| Compound | Space group | System | experiment | Theory | Remark | Result |
|---|---|---|---|---|---|---|
| ScN | Fm-3m | on the lattice of InN | - | PBEsol | - | modulus of rigidity (Hill average) 115.5 GPa; Young's modulus (Voigt–Reuss–Hill average) 265.6 GPa; C<sub>11</sub> 228.8 GPa; C<sub>12</sub> 75.18 GPa; C<sub>44</sub> 151.9 GPa; isotropic Poisson ratio (VRH) 0.150 |
| willemite-II Si<sub>3</sub>N<sub>4</sub> | - | +3% biaxial strain in the (001) plane | unstrained Si3N4 (P63/m): volume 10.39 Å³/atom (150 K, diffraction) | GFN1-xTB (tight binding) | - | cell volume per atom 11 Å³/atom |
| orthorhombic ordered Si<sub>0.1</sub>Ge<sub>0.9</sub> | Imm2, orthorhombic | - | - | GFN1-xTB (tight binding) | without LO-TO splitting | highest-frequency Γ mode without LO–TO splitting 308 cm^-1 |
| Cs6OI4 | R-3c | - | - | MACE-MPA-0 (machine-learned potential) | - | modulus of rigidity (Hill average) 5.09 GPa; Young's modulus (Voigt–Reuss–Hill average) 12.95 GPa; C<sub>11</sub> 16.35 GPa; C<sub>12</sub> 5.90 GPa; C<sub>13</sub> 4.77 GPa; C<sub>33</sub> 21.90 GPa |
| tetragonal V<sub>2</sub>HF | P-4m2, tetragonal | on the lattice of Ti2HF | - | PBE | - | near-Fermi-level density of states (DOS, window half-width ≈ 0.2 eV) 0.647 states/eV per atom; average v<sub>F</sub> 2.457 10⁵ m/s; degree of spin polarisation around E<sub>F</sub> 18.77 % |
| trigonal BiInGa<sub>2</sub>O<sub>6</sub> | P-3m1, trigonal | - | - | PBEsol | - | hole effective mass (harmonic mean over directions) 2.007 mₑ |
| monoclinic Mg<sub>3</sub>Al<sub>2</sub>SnO<sub>8</sub> | Cm, monoclinic | - | - | PBEsol | doubtful | hole effective mass (harmonic mean over directions) 3.078 mₑ |
| rock-salt InN | Fm-3m | - | InN (P63mc): volume 15.39 Å³/atom (diffraction) | PBEsol | - | cell volume per atom 12 Å³/atom |
| orthorhombic Al<sub>3</sub>PAs<sub>2</sub> | Imm2, orthorhombic | on the lattice of Ga3PAs2 | - | r²SCAN | - | calculated electronic band gap 1.8 eV |
| rhombohedral ScSbSe<sub>2</sub>Te | R3m, rhombohedral | - | - | PBE+D3(BJ) | - | min. optical phonon freq. at Γ (imag. as negative) 51.61 cm^-1 |
| Ge6S3Se2Te | P2/m | - | - | PET-OMat-S (machine-learned potential) | without LO-TO splitting | highest-frequency Γ mode without LO–TO splitting 218 cm^-1 |
| trigonal LiBS<sub>2</sub> | P3m1, trigonal | - | - | HSE06 | - | calculated smallest valence-to-conduction band gap at the same k-point 2.280 eV |
| LiFeS2 | C2/m | - | - | vdW-DF-cx | not the ground state | maximum atom-resolved spin moment 1.036 Bohr magnetons |
| tetragonal Cu<sub>2</sub>PbGeS<sub>4</sub> | I-4, tetragonal | +1.2% biaxial strain in the (001) plane | - | WC | doubtful | electron effective mass 0.45 mₑ |
| rhombohedral AgNbS<sub>3</sub> | R3c, rhombohedral | - | - | PBEsol | - | cell parameter a 6.341 angstrom; length of lattice vector c 16.90 angstrom; mass density 5.029 g cm⁻³; mean nearest-neighbour distance 2.366 angstrom |
| monoclinic RbKH<sub>4</sub>N<sub>2</sub> | Pm, monoclinic | +1.5% uniaxial strain along [100], other dimensions held | - | r²SCAN | - | calculated smallest valence-to-conduction band gap at the same k-point 2.568 eV |
| MgZn3Te4 | I-42m | - | MgZn3Te4 (alloy, F-43m): band gap 2.4 eV (UV-vis-NIR transmittance) | PBEsol | - | calculated electronic band gap 1.4 eV |
| cubic ScF<sub>3</sub> | Fm-3m, cubic | - | - | PBE | - | min. optical phonon freq. at Γ (imag. as negative) -210.5 cm^-1 |
| hexagonal LiFeN | P6<sub>3</sub>mc, hexagonal | -0.75% uniaxial strain along [0001] | - | vdW-DF-C09 | - | min. optical phonon freq. at Γ (imag. as negative) 75.47 cm^-1 |
| Hg3InGa2C3 | P-62m | - | - | PBEsol | - | cell volume per atom 17 Å³/atom |
| tetragonal LuAlO<sub>3</sub> | I4/mcm, tetragonal | - | - | MACE-MPA-0 (machine-learned potential) | - | cell volume per atom 10 Å³/atom |
| monoclinic ordered GeS<sub>0.5</sub>Te<sub>0.5</sub> | Pm, monoclinic | +1.5% shear strain between [001] and [010] | - | CHGNet 0.3.0 (machine-learned potential) | - | total energy per atom referenced to zero strain -1.603 meV per atom; tangential stress -0.050 GPa |
| AuBiSe2 | P3m1 | - | - | revPBE+D3(BJ) | - | calculated electronic band gap 0.0 eV |
| Cd2SeTe | R3m | +3% biaxial strain in the (0001) plane, other dimensions held | - | PET-OMat-S (machine-learned potential) | - | min. optical phonon freq. at Γ (imag. as negative) 34.43 cm^-1 |